Calculated properties

AlVO4 in Cmcm / DFT (r2SCAN) / volume: 10.8 Å³/atom
LiO in P-62m, +1% strain applied along the [1-100] axis / DFT (LDA) / volume: 7.9 Å³/atom; vs expt.: unstrained LiO (P63/mmc): volume = 8.37 Å³/atom (diffraction)
BaZnO2 in R-3m, pressure: 1 GPa / DFT-PBEsol / volume: 21.3 Å³/atom; vs expt.: BaZnO2 (P3121) at ambient pressure: volume = 17.00 Å³/atom (diffraction)
YSc2InN4 in Pmm2, +1% (010) biaxial strain / DFT-PBEsol / volume: 12.5 Å³/atom
CaZrN2 in R-3m, pressure: 4.5 GPa / PET-OMat-S (machine-learned potential) / volume: 13.1 Å³/atom
GdFClI in R3m / r²SCAN+D3(BJ) / volume: 25.2 Å³/atom
TaMo7 in I4/mmm / PET-OMat-S (machine-learned potential) / volume: 16.1 Å³/atom
Sc6AlGaSi4 in C2/m, +0.8% biaxial strain in the (001) plane / hybrid DFT (HSE06) / volume: 18.9 Å³/atom
SrBePH in P3m1 / HSEsol / volume: 14.8 Å³/atom
L10 NiPd in P4/mmm / EAM (force field) / volume: 13.1 Å³/atom
ZrSi in Fm-3m / MS2 / volume: 19.5 Å³/atom; vs expt.: ZrSi (Cmcm): volume = 17.49 Å³/atom (diffraction)
ScTi5W2Zn4 in I4/mmm / DFT (r2SCAN) / volume: 16.2 Å³/atom
ZrTi2RuN4 in R3m / PET-OMAD-S (machine-learned potential) / volume: 9.9 Å³/atom
RuB in P-6m2, +2.4% (11-20) biaxial strain / hybrid DFT (HSE06) / volume: 10.2 Å³/atom
Ti3Ga in Pm-3m / DFT (r2SCAN) / volume: 16.1 Å³/atom; vs expt.: Ti3Ga (P63/mmc): volume = 16.54 Å³/atom (diffraction)
Nb4PdAg in Cmmm / DFT (r2SCAN) / volume: 17.1 Å³/atom
ordered La2Se1.5S1.5 in Pmc21 / r²SCAN+SOC / volume: 26.9 Å³/atom
Ti2MoPd in P4/mmm / rev-vdW-DF2 / volume: 15.5 Å³/atom
Sr2Sc2O5 in C2/m / HISS / volume: 14.6 Å³/atom
MoC in Cmcm / DFT-PBEsol / volume: 10.8 Å³/atom
Y2Cu2Ga in Cmmm / hybrid DFT (HSE06) / volume: 20.3 Å³/atom
LaCu2InO4 in P-3m1, +3% biaxial strain in the (0001) plane / vdW-DF-C09 / volume: 16.7 Å³/atom
RbMgAgTe2 in I-4m2 / SCAN / volume: 31.7 Å³/atom
YHfNi4Ga2 in P-6m2 / SevenNet-l3i5 (machine-learned potential) / volume: 15.5 Å³/atom